DFT results

Task: estimate the GGA-PBEsol result for Pb4STe3 (C2/m) (remark: without LO-TO splitting).
Answer: top zone-centre optical mode 158 cm^-1

Task: estimate the GGA-PBEsol result for orthorhombic AgCNS.
Answer: static ε_r 6.3

Task: estimate the MACE-MPA-0 (machine-learned potential) result for HfTiWN3 (I4mm).
Answer: bulk modulus K 271 GPa

Q: What does r2SCAN meta-GGA give for CsRbK2OI2 (I4mm) (remark: without LO-TO splitting)?
A: The top zone-centre optical mode is 269 cm^-1.

Q: What does optPBE-vdW give for CuBiIn4 (P4/mmm)?
A: The volume is 28.2 Å3/atom.

Q: What does MS2 give for Ba2ZnGe (Amm2) (at the lattice parameters of Ba2SnGe)?
A: The density of electronic states g(E) within roughly 0.2 eV on either side of the Fermi level is 0.902 states/eV per atom and the average Fermi velocity is 2.077 10⁵ m/s.

Task: estimate the r2SCAN meta-GGA result for beta-BeO (biaxial ε_∥ = +3%, (110) plane).
Answer: static ε_r 7.3
As measured, unstrained BeO (P63mc) has a static permittivity of 7.35 (293 K, dielectric measurement at 2 MHz).

Task: estimate the r2SCAN meta-GGA result for Au2Pd3In (P-6m2).
Answer: c-axis resistivity–mean free path product 15.98 10⁻¹⁶ Ω m²